Computed values

With GGA-PBEsol, we obtain for MgSeF (C2/m, No. 12) an energy of formation of -2.0 eV/atom.

With HSE06, we obtain for Cu2CdGeSe3Te (Cm, No. 8) a computed band gap of 0.8 eV.

Calculations on Sr3GeO (Imma) with revPBE0 yield a computed band gap of 1.3 eV.

Calculations on GaB3As3Sb (Cm, No. 8) with HSE06 yield a density of states within about 0.2 eV of the Fermi level of 0.027 states/eV per atom.

Calculations on the cesium lithium antimonide CsLi2Sb (Amm2, No. 38) with GGA-PBEsol yield a lattice constant a of 6.469 Å, a lattice constant b of 4.771 Å, a lattice constant c of 8.260 Å, a density of 3.499 g/cm³ and a mean distance to the nearest neighbour of 2.873 Å.

With GGA-PBEsol, we obtain for the nickel palladium sulfide Ni2PdS4 (Cmmm, No. 65) a density of states within about 0.4 eV of the Fermi level of 0.594 states/eV per atom, a shear modulus (Hill average) of 37.89 GPa, a Young's modulus (Hill average) of 99.34 GPa, a highest zone-centre vibration of the computed cell of 322.7 cm⁻¹, a Poisson's ratio (Hill average) of 0.311 and a longitudinal speed of sound in a polycrystal of 4.974 km/s.

Calculations on ordered Sr0.25Ca0.75NiC (I-42m, No. 121) with r²SCAN yield a volume of 16 Å³/atom.

With SevenNet-l3i5 (machine-learned potential), we obtain for the silver antimonide AgSb (Amm2, No. 38) (remark: doubtful: it relaxed to a cell whose proportions differ from the given one's by over 8%) an energy of formation of 0.1 eV/atom.

With PET-OMAD-S (machine-learned potential), we obtain for anatase-type SnO2 (I41/amd) a mean lattice thermal conductivity at 300 K of 18.52 W/(m K), a lattice thermal conductivity across the c axis at 300 K of 19.36 W/(m K), a lattice thermal conductivity along the c axis at 300 K of 16.85 W/(m K) and a mean lattice thermal conductivity at 300 K with a single isotope of each element of 18.94 W/(m K). In experiments on SnO2 (P42/mnm), the thermal conductivity is 0.302 W/(cm K) (ceramic, 310.5 K, 98 wt% SnO2, bulk density 6.56 g/cm3) and the thermal conductivity is 98 W/(m K) (along c, 300 K). In experiments on SnO2 (rutile, P42/mnm), the thermal conductivity is 55 W/(m K) (in the basal plane).

With HSE12s, we obtain for intermetallic Eu3Bi2 (P-3m1, No. 164) a lowest optical phonon at the zone centre (negative if imaginary) of 51.48 cm⁻¹.

Calculations on the gallium aluminum phosphide GaAl2P3 (I-4m2, No. 119) (biaxial ε∥ = +1%, (001) plane) with r²SCAN (remark: without LO-TO splitting) yield a top optical phonon of 452 cm-1.

Calculations on the sodium lithium magnesium selenide NaLiMgSe2 (I-4m2, No. 119) with MS2 yield a computed band gap of 2.4 eV.